First-principles data

NbI₃Br in Cmc2₁ | r2SCAN+D4 | mean atomic volume 35.7 Å^3/atom
LaLi₃As₂ in P-3m1 | DFT (r2SCAN) | mean atomic volume 19.3 Å^3/atom
Ta₆Ni₂C₃S₆ in R-3m | r2SCAN+rVV10 | mean atomic volume 14.4 Å^3/atom
LuLiO₂ in P3m1 | DFT (r2SCAN) | mean atomic volume 12.5 Å^3/atom
Au3In in Pm-3m | DFT (r2SCAN) | mean atomic volume 18.4 Å^3/atom [lab value: Au3In (Pmmn): volume 17.98 Å³/atom (diffraction)]
AuYK₂Te₃ in P6₃/mmc | DFT (PBE) | mean atomic volume 35.2 Å^3/atom
V₂CrLiO₄ in Cmmm | r2SCAN+U | mean atomic volume 9.6 Å^3/atom
VCr₂O₆ in P2₁/c | r2SCAN+U | mean atomic volume 9.7 Å^3/atom
AcBi₂O₄Br in P4/mmm | r2SCAN+rVV10 | mean atomic volume 18.9 Å^3/atom
InKBr₂ in P4/mmm | DFT (r2SCAN) | mean atomic volume 36.1 Å^3/atom
LaAs2 in C2/m | DFT (r2SCAN) | mean atomic volume 25.2 Å^3/atom [lab value: LaAs2 (Cc): volume 24.90 Å³/atom (295 K, diffraction)]
RuCr₂KO₆ in C222₁ | DFT (r2SCAN) | mean atomic volume 14.4 Å^3/atom
NiCs₂O₃ in P-1 | r2SCAN+U | mean atomic volume 21.9 Å^3/atom
LiFe6Ge4 in R-3m | DFT (PBE) | mean atomic volume 12.9 Å^3/atom [lab value: volume 13.13 Å³/atom (diffraction)]
MnLiF₃ in P6₃22 | r2SCAN+U | mean atomic volume 10.8 Å^3/atom
K3WN3 in C2/m | DFT (r2SCAN) | mean atomic volume 20.3 Å^3/atom
Bi₂La₅KSe₆ in C2 | DFT (r2SCAN) | mean atomic volume 29.8 Å^3/atom
barium tetrafluorostannate (BaSnF₄) in P2₁/c | DFT (r2SCAN) | mean atomic volume 19.8 Å^3/atom
L21 InCu₂Y | DFT (r2SCAN) | mean atomic volume 17.9 Å^3/atom [lab value: volume 17.98 Å³/atom (diffraction)]
SnAg₂RaSe₄ in I222 | r2SCAN+rVV10 | mean atomic volume 28.8 Å^3/atom
PdLi₃H₇ in R3m | DFT (r2SCAN) | mean atomic volume 8.5 Å^3/atom
Rb2NaBiF6 in Fm-3m | DFT (r2SCAN) | mean atomic volume 18.1 Å^3/atom [lab value: volume 18.24 Å³/atom (diffraction)]
ordered MnBr₀.₅Cl₁.₅ in P2₁ | r2SCAN+U | mean atomic volume 23.8 Å^3/atom
cobalt trifluoride (CoF₃) in Ccce | r2SCAN+U | mean atomic volume 12.6 Å^3/atom [lab value: CoF3 (R-3c): volume 12.09 Å³/atom (diffraction)]
lutetium oxyiodide (LuOI) in P4/nmm | r2SCAN+rVV10 | mean atomic volume 22.5 Å^3/atom [lab value: volume 22.80 Å³/atom (293 K, diffraction)]
CrK₂S₂ in Ibam | r2SCAN+rVV10 | mean atomic volume 26.1 Å^3/atom
Sn₂IrRhZr₂ in P-4m2 | DFT (r2SCAN) | mean atomic volume 21.3 Å^3/atom
Ni₄DyB in P6/mmm | DFT (PBE) | mean atomic volume 12.4 Å^3/atom
PtMgTe₂Br₂ in P3m1 | r2SCAN+rVV10 | mean atomic volume 28.0 Å^3/atom
PdAuPb in Pnma | DFT (r2SCAN) | mean atomic volume 20.1 Å^3/atom
ZnCrP in Pnma | DFT (r2SCAN) | mean atomic volume 15.1 Å^3/atom
rubidium hexafluoroarsenate (RbAsF₆) in R-3 | r2SCAN+rVV10 | mean atomic volume 14.3 Å^3/atom